Crystal, Space group, Case, Theory, Result, expt.
AcRbTe2, P63/mmc, -, SevenNet-0 (machine-learned potential), cell volume per atom 43.9 Å³ per atom, -
ZnO2, Pa-3, "-4.5% biaxial strain in the (001) plane, other dimensions held", TASK, calculated band gap 3.38 eV, "ZnO2 (Pa-3): band gap = 4.6 eV (nanostructure, optical absorption)"
AlZn2Cu, Pmm2, -, r²SCAN, λe-ph 0.274; mean free path le of conduction electrons at room temperature 18.68 nm, -
CaSrF4, Cmmm, -, r²SCAN, static dielectric constant ε0 6.7, -